DFT results

| Formula | Space group | Case | Method | Remark | Result | measured |
|---|---|---|---|---|---|---|
| TaNbP2 | P-6m2 | - | GGA-PBE | - | E_form -0.58 eV/atom | - |
| AgCl | P6₃mc | - | GGA-PBE | without LO-TO splitting | top zone-centre optical mode 190 1/cm | AgCl (Fm-3m): highest zone-centre phonon 105 cm⁻¹ (290 K, far-infrared reflection) |
| HgPSSe₂ | - | sheet | GGA-PBE | - | EA 4.32 eV | - |
| Gd2O2Se | P-3m1 | - | SevenNet-l3i5+D3(BJ) (machine-learned potential) | without LO-TO splitting | top zone-centre optical mode 412 1/cm | - |
| As₂BIn₃P₂ | Cm | - | GFN1-xTB (tight binding) | - | lowest optical phonon frequency at Γ (imaginary shown as negative) -193.6 1/cm | - |
| 24R-CSi | - | +2.4% uniaxial strain along [1-100] | Tersoff (force field) | - | strain energy Es 8.207 meV atom⁻¹; stress along the uniaxial loading direction (positive for tension) 10.54 GPa | - |
| GeO₄Ti | Cmmm | on the lattice of SnGeO4 | GW (G0W0 from PBE) | - | calculated band gap 2.31 eV | - |
| ordered CdS₀.₅Se₀.₅ | R3m | +0.5% biaxial strain in the (0001) plane | HSE06@PBE | - | calculated lowest direct bandgap 1.525 eV | - |
| ZnReS4 | P2/m | - | PET-OMat-S (machine-learned potential) | without LO-TO splitting | top zone-centre optical mode 365 1/cm | - |
| ordered InP₀.₅Sb₀.₅ | P4̄m2 | - | GGA-PBE | - | E_form -0.13 eV/atom | - |
| ordered InGa₀.₅Al₀.₅O₃ | P6̄m2 | - | PBE+D3(BJ)-ATM | - | mean atomic volume 11.4 Å³ per atom | - |
| Li₂O₆OsV | R3 | - | GGA-PBE | - | theoretical density 5.945 g cm⁻³; mean nearest-neighbour (NN) spacing 1.914 Å; a 5.055 Å; c-axis lattice parameter 13.29 Å; ⟨dNN⟩ (V site, 6-fold coordination) 1.900 Å | - |